Calculated properties

| Compound | Symmetry | System | Method | Remark | Result | experiment |
|---|---|---|---|---|---|---|
| Pb2ZnSnTe4 | R3m | - | HSE06 | - | computed band gap 0.00 eV | - |
| ordered Mg0.25Hg0.75Se | Pc, #7 | -1% uniaxial deformation along [001] | HSE06 | - | computed lowest direct bandgap 0.608 eV | - |
| ordered PtS1.6Se0.4 | P-3m1, #164 | +2% uniaxial deformation along [1-100] | rev-vdW-DF2 | - | elastic strain energy 3.405 meV atom⁻¹; stress along the uniaxial loading direction (positive for tension) 2.992 GPa | - |
| LiCaBN2 | I-4m2, #119 | - | PET-OMAD-S (machine-learned potential) | - | single-crystal elastic constant C44 5.71 GPa; Poisson's ratio (Voigt–Reuss–Hill average) 0.402; longitudinal wave speed cL in a polycrystal 6.609 km/s; shear sound speed (polycrystalline) 2.674 km/s; ΘD (elastic) 358.4 K | - |
| Mg4NiRhPd2Sb4 | I222, #23 | using the Mg4NiRhCo2Sb4 cell parameters | HISS | - | computed band gap 0.00 eV | - |
| Pt2PdTeSe5 | Cm, #8 | - | HSE06 | doubtful: it relaxed to a cell whose proportions differ from the given one's by over 8% | heat of formation -0.42 eV per atom | - |
| PbFe2F6 | P-31m, #162 | - | r²SCAN+rVV10 | doubtful: it includes the strain energy of another functional's geometry | heat of formation -2.41 eV per atom | - |
| CTe2 | P42/mnm | at 1.5 GPa | LDA | - | volume per atom 27.5 Å³ per atom | - |
| InBi2Se4 | R-3m, #166 | - | vdW-DF3-opt1 | - | heat of formation -0.38 eV per atom | - |
| Cs2PdH6 | Fm-3m, #225 | using the Rb2PdH6 cell parameters | r2SCAN | - | Poisson's ratio (Voigt–Reuss–Hill average) 0.417; longitudinal wave speed cL in a polycrystal 2.829 km/s; shear sound speed (polycrystalline) 1.065 km/s; ΘD (elastic) 139.3 K | - |
| RuIn2 | Fddd, #70 | - | LDA | - | computed band gap 0.00 eV | - |
| La2PdAs2 | P6_3/mmc, #194 | at p = 1.5 GPa | WC | - | DOS near EF (about ±0.2 eV) 0.234 states/eV per atom | - |
| Mn4FeNi3 | Pmmm, #47 | -1% uniaxial deformation along [010] | PBEsol | - | cell length a 2.937 Å; lattice constant b 3.946 Å; c-axis length 7.944 Å; density 8.146 g/cm^3; mean NN distance 2.451 Å; minimum first-shell distance around Ni 2.460 Å | - |
| Ti3NiS6 | R-3, #148 | +1.6% biaxial strain parallel to (0001) | PET-MAD-S 1.6 (machine-learned potential) | - | elastic strain energy 4.681 meV atom⁻¹; average in-plane stress (tensile positive) 2.696 GPa | - |
| ordered Sn0.25Ge0.75Se0.75Te0.25 | Pm, #6 | - | r²SCAN+rVV10 | - | hole effective mass mh* harmonically averaged over directions 0.384 m0 | - |
| Nb2VMn3 | P6_3/mmc, #194 | 120° spin structure | PBEsol | doubtful | total magnetic moment per atom 0.00 μB/atom | - |
| SrSnSe2 | P4/mmm | - | r2SCAN | - | VRH shear modulus G 27.10 GPa; E_VRH 68.62 GPa; relative energy E_rel (reference: Cm structure) 13.13 meV atom⁻¹; Poisson's ratio (Voigt–Reuss–Hill average) 0.266; longitudinal wave speed cL in a polycrystal 4.049 km/s | - |
| SNF3 | Pnma, #62 | at p = 6 GPa | r2SCAN | - | computed band gap 5.27 eV | - |
| Pd3Tl2SeS | R3m | - | LDA | - | DOS near EF (about ±0.2 eV) 0.545 states/eV per atom | - |
| PbFCl-type GdOCl | - | -3% uniaxial deformation along [001] | PBEsol | - | volume per atom 16.7 Å³ per atom | - |
| Co3Pd2 | P4/mmm, #123 | using the Co3Ni2 cell parameters | vdW-DF-cx | - | DOS near EF (about ±0.2 eV) 0.985 states/eV per atom; spin polarization P close to the Fermi level -61.42 %; largest atomic spin magnetic moment 1.702 μB | - |
| AgIn4I5 | R-3m | - | PBEsol0 | - | computed band gap 1.86 eV | - |
| Sr3SnS4 | Pm-3m, #221 | - | MN15 | - | volume per atom 26.9 Å³ per atom | - |
| TlBiF6 | R-3, #148 | - | TM | - | computed lowest direct bandgap 1.523 eV | - |
| Gd2O2Te | I4/mmm, #139 | - | PBEsol | - | volume per atom 19.1 Å³ per atom | volume 19.67 Å³/atom (diffraction) |
| ordered Hf0.5Ti0.5O2 | Pm, #6 | - | QSGW | - | computed lowest direct bandgap 5.014 eV | - |
| ordered GeS0.5Se1.5 | - | sheet | PBEsol | doubtful | E_vac − E_VBM 5.89 eV | - |
| GeC | P3m1 | - | GFN1-xTB (tight binding) | doubtful: it relaxed to a cell whose proportions differ from the given one's by over 8% | volume per atom 13.2 Å³ per atom | - |
| W3Co2Al3 | P-62m, #189 | +2.4% biaxial strain parallel to (11-20) | HISS | - | DOS near EF (about ±0.2 eV) 0.329 states/eV per atom; elastic strain energy 17.66 meV atom⁻¹; average in-plane stress (tensile positive) 8.725 GPa | - |
| BeZnSi2As4 | I-42m, #121 | - | PBEsol | - | hole effective mass mh* harmonically averaged over directions 0.179 m0; median photon energy hν for optical transitions 3.938 eV | - |
| TiNbCo5Ni | Pmm2, #25 | - | PET-OMat-S (machine-learned potential) | - | lowest optical phonon frequency at Γ (imaginary shown as negative) 154.7 cm^-1 | - |
| Ti2I5Br | Cm | - | HSE06 | - | CBM effective mass 1.63 m0 | - |